Sr4As3 (I-43d, cubic) by r2SCAN+rVV10 => cell volume per atom 30 Å³ per atom; vs expt.: Sr4As3 (Pbam): volume 30.46 Å³/atom (diffraction)
Li2CaCeS4 (P2/m, monoclinic) by DFT-r2SCAN => cell volume per atom 21 Å³ per atom
CuAuGa (P4_2/mmc, tetragonal) by DFT-r2SCAN => cell volume per atom 17 Å³ per atom
TaCuZn (I4mm, tetragonal) by DFT-r2SCAN => cell volume per atom 14 Å³ per atom
SrSe4Br6 (P-1, triclinic) by r2SCAN+rVV10 => cell volume per atom 31 Å³ per atom
SrCo3Ga2 (P6/mmm, hexagonal) by DFT-r2SCAN => cell volume per atom 16 Å³ per atom
NiRuAs4 (P2/m) by DFT-r2SCAN => cell volume per atom 17 Å³ per atom
CsSiBO4 (Pna2_1, orthorhombic) by DFT-r2SCAN => cell volume per atom 13 Å³ per atom
TlCr3V2S8 (Cm, monoclinic) by DFT-r2SCAN => cell volume per atom 19 Å³ per atom
Sr7V4Te12O41 (P-1, triclinic) by DFT-r2SCAN => cell volume per atom 16 Å³ per atom
Na3Ti2VSe6 (C2/m, monoclinic) by DFT-r2SCAN => cell volume per atom 21 Å³ per atom
La2Cu5Ga3 (Ibam, orthorhombic) by DFT-r2SCAN => cell volume per atom 18 Å³ per atom
La4RhAg (F-43m, cubic) by DFT-r2SCAN => cell volume per atom 30 Å³ per atom
CaTl3 (Pm-3m) by DFT-r2SCAN => cell volume per atom 28 Å³ per atom; vs expt.: volume 27.54 Å³/atom (diffraction)
Sc4MgPdZn2 (R-3m) by DFT-r2SCAN => cell volume per atom 19 Å³ per atom
CaAgSb (P63mc) by r2SCAN+rVV10 => cell volume per atom 25 Å³ per atom; vs expt.: CaAgSb (Pnma): volume 24.75 Å³/atom (diffraction)
Tl3Bi3ZrSe8 (R-3m) by r2SCAN+rVV10 => cell volume per atom 30 Å³ per atom
BaTeSe3 (P2_1/m, monoclinic) by r2SCAN+rVV10 => cell volume per atom 32 Å³ per atom
Tm2HgSe4 (Fd-3m, cubic) by r2SCAN+rVV10 => cell volume per atom 28 Å³ per atom
ScFe2SiC (Cmcm, orthorhombic) by DFT-r2SCAN => cell volume per atom 12 Å³ per atom
CsLiTlCl3 (P21/m) by r2SCAN+rVV10 => cell volume per atom 34 Å³ per atom
Cs2CuPS4 (Fddd, orthorhombic) by r2SCAN+rVV10 => cell volume per atom 28 Å³ per atom
Li2CeCoF8 (Cmmm) by r2SCAN+U => cell volume per atom 12 Å³ per atom
TaAu (P4/nmm, tetragonal) by DFT-r2SCAN => cell volume per atom 18 Å³ per atom